At the DFT-r2SCAN level, ZnGaAl (space group F-43m) shows a volume per atom of 17.5 A^3/atom.

According to DFT-r2SCAN, Sr2GaSi3 (space group Pmm2) has a volume per atom of 23.2 A^3/atom.

According to PET-MAD-S 1.6 (machine-learned potential), Cd₆SeTe₃S₂ (space group C2) has a volume per atom of 24.7 A^3/atom.

According to PET-OMat-S (machine-learned potential), Cs₂KAlCl₆ (space group Fm-3m) has a volume per atom of 31.5 A^3/atom.

At the DFT-PBEsol level, lanthanum digermanide (LaGe₂) (space group R-3m) shows a volume per atom of 24.6 A^3/atom.

According to optB88-vdW, Zr₃RuPd₂Al₃ (space group P-62m) has a volume per atom of 17.7 A^3/atom.

At the DFT (LDA) level, RbScTe₂ (space group R-3m) ([1-100] axis strained uniaxially by +1%) shows a volume per atom of 31.6 A^3/atom.

At the BEEF-vdW level, FeRuPt₄ (space group Cmmm) shows a volume per atom of 15.0 A^3/atom.

At the DFT-r2SCAN level, Co3Ag2Sn (space group C2/m) shows a volume per atom of 15.0 A^3/atom.

At the DFT-PBEsol level, SrAuCuGe₂ (space group I-4m2) ((001)-plane biaxial strain: +0.75%) shows a volume per atom of 19.7 A^3/atom.

According to DFT-HSE06, VRh (space group Cmmm) (+4.5% biaxial strain in the (100) plane) has a volume per atom of 14.0 A^3/atom. When unstrained VRh (P4/mmm) is measured, the volume is 13.58 Å³/atom (diffraction).

According to SevenNet-0 (machine-learned potential), Fe₄Pd₆ZnAg (space group I4/mmm) has a volume per atom of 14.5 A^3/atom.

At the GFN1-xTB (tight binding) level, GeSi₇ (space group P3m1) shows a volume per atom of 22.3 A^3/atom.

At the MACE-MPA-0 (machine-learned potential) level, gallium monoxide (GaO) (space group Imm2) shows a volume per atom of 15.9 A^3/atom.

At the DFT (LDA) level, Y₂CuZnAs₂O₂ (space group P-4m2) ((110)-plane biaxial strain: +0.8%) shows a volume per atom of 16.0 A^3/atom.

At the r2SCAN+rVV10+SOC level, Ga₂AlB₂P₅ (space group R3m) shows a volume per atom of 16.7 A^3/atom.